Formula  Functional  Mean atomic volume [Å³/atom]  expt.
post-perovskite CaIrO3  LDA  10.8  volume 11.34 Å³/atom (diffraction)